BEEF-vdW run on monoclinic MgSbO2F (space group P2_1/m, no. 11), +1% strain applied along the [001] axis finished: volume = 14.4 Å³ per atom
mBEEF run on tetragonal Nb2VMo (space group P4/mmm, no. 123) finished: volume = 15.9 Å³ per atom
optB88-vdW run on zinc-blende boron monophosphide (space group F-43m, no. 216), -1.6% strain applied along the [001] axis finished: volume = 11.9 Å³ per atom [expt.: unstrained BP (F-43m): volume 11.77 Å³/atom (diffraction)]
r²SCAN run on MgCaO2 (space group R-3m), -1.6% biaxial strain in the (0001) plane finished: volume = 11.2 Å³ per atom
r²SCAN run on tetragonal Ba2HfS2Te2 (space group I4/mmm, no. 139) (remark: doubtful) finished: volume = 31.4 Å³ per atom
r²SCAN run on triclinic ZrAuGaSn (space group P-1, no. 2) finished: volume = 19.3 Å³ per atom
LDA run on orthorhombic ordered Ge0.5Si2.5C (space group Amm2, no. 38), under 1.5 GPa pressure finished: volume = 14.7 Å³ per atom
PBEsol run on hexagonal gallium(II) oxide (space group P6_3mc, no. 186) finished: volume = 13.2 Å³ per atom
r²SCAN run on cubic HfFeIrIn (space group F-43m, no. 216) finished: volume = 15.9 Å³ per atom
HISS run on Mg2Pd2Sn (space group Immm) finished: volume = 18.7 Å³ per atom
PET-OMAD-S+D3(BJ) (machine-learned potential) run on WSeS (space group P-6m2), 2 + 2 superlattice finished: volume = 17.6 Å³ per atom
PET-MAD-S 1.6 (machine-learned potential) run on monoclinic LuFCl2 (space group C2/c, no. 15) finished: volume = 19.5 Å³ per atom
PBEsol run on tetragonal ordered Zn0.25Cd0.5Hg0.25S (space group P-42m, no. 111) finished: volume = 23.3 Å³ per atom
N12 run on CuAu3I4 (space group P-43m) finished: volume = 31.8 Å³ per atom
MS0 run on tetragonal La2RhNiB2N2 (space group P-4m2, no. 115) finished: volume = 13.3 Å³ per atom
PET-OMat-S (machine-learned potential) run on hexagonal Y3PdAl3Si2 (space group P-62m, no. 189) finished: volume = 19.5 Å³ per atom
HSE06 run on monoclinic magnesium diarsenate (space group C2/m, no. 12), under 15 GPa pressure finished: volume = 10.6 Å³ per atom [expt.: Mg2As2O7 (C2/m) at ambient pressure: volume 11.77 Å³/atom (diffraction)]
HSE06 run on RbLiSO4 (space group F-43m) finished: volume = 16.3 Å³ per atom [expt.: RbLiSO4 (P21/c): volume 15.01 Å³/atom (diffraction)]
PBEsol run on MoAl (space group P63/mmc) finished: volume = 15.2 Å³ per atom
HSE06+D3(BJ) run on monoclinic In3Ga3SSe5 (space group Cm, no. 8), +0.5% (001) biaxial strain finished: volume = 25.7 Å³ per atom
HSE06 run on LaAu2Ge2 (space group I4/mmm) finished: volume = 20.8 Å³ per atom
optPBE-vdW run on orthorhombic Au4PdSn3 (space group Pmm2, no. 25) finished: volume = 22.8 Å³ per atom
vdW-DF3-opt2 run on HfO2 (space group Pca21) finished: volume = 11.1 Å³ per atom [expt.: HfO2 (P21/c): volume 11.53 Å³/atom (diffraction)]
PET-MAD-S 1.6 (machine-learned potential) run on orthorhombic GeV3C3Sn (space group Amm2, no. 38) finished: volume = 14.8 Å³ per atom
PET-OMat-S (machine-learned potential) run on orthorhombic NbPd2 (space group Immm, no. 71), -3% (100) biaxial strain finished: volume = 15.6 Å³ per atom
WC run on B2 RuZr (space group Pm-3m, no. 221) finished: volume = 17.0 Å³ per atom [expt.: volume 17.16 Å³/atom (diffraction)]
PET-OMAD-S (machine-learned potential) run on SiGe (space group Imm2) finished: volume = 21.2 Å³ per atom
Tersoff (force field) run on trigonal ordered Ge0.75Si0.25 (space group P3m1, no. 156), -1% (0001) biaxial strain finished: volume = 21.6 Å³ per atom
PBEsol run on YLuV2O8 (space group I-4m2) finished: volume = 12.9 Å³ per atom
r²SCAN run on monoclinic Zr2ScFe3Pt6 (space group C2/m, no. 12) finished: volume = 15.5 Å³ per atom
WC run on BaZnO2 (space group Cmcm) finished: volume = 15.3 Å³ per atom [expt.: BaZnO2 (P3121): volume 17.00 Å³/atom (diffraction)]
PBEsol run on Fr2KYBr6 (space group Fm-3m) finished: volume = 39.7 Å³ per atom